Compound & Space group & System & Theory & Calculated band gap [eV] & expt. \\
\hline
cubic BaZrO3 & Pm-3m & -2.4% uniaxial strain along [001] & PBE0@PBE & 5.67 & unstrained BaZrO3 (Pm-3m): band gap 5.1 eV (powder, UV-vis diffuse reflectance) \\
Sn2Si3CGe4 & Imm2 & +2% biaxial strain in the (001) plane, other dimensions held & vdW-DF & 0.00 & - \\
InGa2N3 & No. 8 & - & HSE06@PBE & 1.65 & - \\
GaBAs2 & No. 160 & (0001) biaxial strain, ε = +1.5% & DFT-PBE & 0.16 & - \\